Ta8Pd in I4/mmm / DFT-HSE06 / mean density of states in a window of roughly ±0.2 eV centred on EF: 0.564 states/eV per atom
GaAl2N3 in I4/mmm, -0.8% biaxial strain in the (001) plane / DFT-PBEsol / strain energy per atom: 1.676 meV/atom / average in-plane normal stress (+ tensile, − compressive): -3.854 GPa
ordered In0.2Al0.8As0.4P0.6 in R3m, #160 / DFT (LDA) / E_f: -0.48 eV atom⁻¹
SrCdOTe in Cmc2_1, #36 / MS2 / calculated Eg: 1.46 eV
MnCo2Sn3 in Cmmm, #65 / DFT-r2SCAN / E_f: -0.02 eV atom⁻¹
Cd2Au3Si in R-3m, #166 / MN12-L / mean density of states in a window of roughly ±0.2 eV centred on EF: 0.383 states/eV per atom
ordered SrCaCdAsSb0.5P0.5 in Cm, #8 / vdW-DF-cx / atomic volume: 26.7 Å3/atom
Pt2Mo-type VNi2 in Immm, #71, ε_biax = -1.6% in the (010) plane / HSE12s / atomic volume: 10.8 Å3/atom; vs lab value: unstrained VNi2 (Immm): volume 11.57 Å³/atom (diffraction)
CsAg2YCl6 in R-3, #148 / TM / E_f: -1.59 eV atom⁻¹
ordered LiCl0.5I0.5 in I-42d, #122, ε_biax = +1.5% in the (001) plane / GW (G0W0@r2SCAN) / calculated smallest direct gap: 6.947 eV
Sr2ScRuO6 in Fm-3m, on the lattice of Ba2ScRuO6 / DFT-HSE06 / maximum site-projected spin moment: 1.862 μB; vs lab value: unstrained Sr2ScRuO6 (P21/c): ordered moment 1.97 μB (for Ru, 3 K, neutron powder diffraction)
NaCl-type GaTe, ε_biax = +0.75% in the (001) plane / optPBE-vdW / atomic volume: 26.9 Å3/atom; vs lab value: unstrained GaTe (C2/m): volume 29.94 Å³/atom (diffraction)
ordered ZnS0.75Te0.25 in Amm2, #38 / DFT-PBEsol (remark: without LO-TO splitting) / ω_max(Γ): 307 cm-1
MgCu2SiS4 in Pmn2_1, #31, ε_biax = -1.2% in the (010) plane / DFT-PBEsol / static εr: 8.9
NaAg2BiCl6 in R3 / DFT-PBEsol / average ε∞: 4.152 / polarization-averaged long-wavelength refractive index: 2.038 / Δn (ne − no): -0.053
GaTaO4 in Cmmm / rMGGAC / effective mass of electrons: 0.74 m₀
ZrPd2 in Fddd / DFT-r2SCAN / atomic volume: 17.0 Å3/atom
Li3GaP2O8 in C2/m, #12 / DFT-r2SCAN / mh* (harmonic average over directions): 1.884 m₀
La2Ir in P-3m1, #164 / rev-vdW-DF2 / mean density of states in a window of roughly ±0.2 eV centred on EF: 0.886 states/eV per atom / Fermi-surface average of vF: 3.921 10⁵ m/s
Ag3AuTeSe in Cm, #8 / rVV10 / effective mass of electrons: 0.19 m₀
Zr3TaC2N2 in R-3m, #166, ε_biax = -1.5% in the (0001) plane / DFT-r2SCAN / atomic volume: 11.8 Å3/atom
Cs2AcLaSe2S2 in P2/m, #10 / PET-MAD-S 1.6 (machine-learned potential) / bulk modulus B0: 34 GPa
CoPdNi2N in P4/mmm, #123 / HSE12s (remark: without LO-TO splitting) / ω_max(Γ): 645 cm-1
K2TlCl3 in Immm, #71 / DFT-PBEsol / atomic volume: 30.9 Å3/atom
WRu2Ge in P4/mmm, #123 / DFT-HSE06 / atomic volume: 13.9 Å3/atom
Pt6MgAl in Fm-3m / r2SCAN+D3(BJ)-ATM+SOC / atomic volume: 14.8 Å3/atom
La2Cu2SbP in P-6m2, on the lattice of La2Pt2SbP / DFT-HSE06 / mean density of states in a window of roughly ±0.2 eV centred on EF: 0.749 states/eV per atom
ordered Sn0.125Si0.375Ge0.5 in P3m1, #156 / MS-PBEl / atomic volume: 23.2 Å3/atom
BeHgCd2S4 in R3m, #160 / DFT-r2SCAN / mh* (harmonic average over directions): 0.392 m₀
TiSn3O8 in Immm / PET-MAD-S 1.6 (machine-learned potential) / enthalpy of mixing ΔH_mix from the P42/mnm end members TiO2 and SnO2: 22.17 meV/atom
Ca2ZnPAs in Cmc21 / DFT-PBEsol / E_f: -1.01 eV atom⁻¹
MgZnSnO4 in Imma / AK13 (remark: doubtful) / mh* (harmonic average over directions): 1.404 m₀